orthorhombic BiMgCdAlTe2 [Imm2] by r2SCAN+rVV10 => compression modulus 41 GPa
orthorhombic CaPtGa [Pnma] by r2SCAN meta-GGA => compression modulus 92 GPa
rhombohedral Cs2PbGe [R3] by r2SCAN meta-GGA => compression modulus 11 GPa
hexagonal K3AgCO3 [P6_3/mmc] by r2SCAN meta-GGA => compression modulus 15 GPa
KH [Fm-3m] by r2SCAN meta-GGA => compression modulus 15 GPa [experiment: bulk modulus = 15.6 GPa (powder, high-pressure X-ray diffraction)]
orthorhombic WSi2 [Cccm] by r2SCAN meta-GGA => compression modulus 235 GPa [experiment: WSi2 (I4/mmm): bulk modulus = 222 GPa]
hexagonal LaNiAsO6 [P6_322] by r2SCAN meta-GGA => compression modulus 167 GPa
cubic Sr4Al7Ge16 [P-43n] by r2SCAN meta-GGA => compression modulus 64 GPa
rhombohedral Ba6Mn5O15 [R32] by r2SCAN+U => compression modulus 104 GPa
hexagonal WMoB8 [P-6m2] by r2SCAN meta-GGA => compression modulus 297 GPa
monoclinic Lu2WO6 [P2/c] by r2SCAN meta-GGA => compression modulus 180 GPa
monoclinic LaNdRhIrO6 [Cm] by r2SCAN meta-GGA => compression modulus 204 GPa
trigonal SrBi2O6 [P-31m] by r2SCAN+rVV10 => compression modulus 86 GPa
monoclinic Mo5C2 [C2/c] by r2SCAN meta-GGA => compression modulus 298 GPa
TaGe2 [P6222] by r2SCAN meta-GGA => compression modulus 164 GPa
monoclinic GeAsTe3 [P2_1/m] by r2SCAN+rVV10 => compression modulus 34 GPa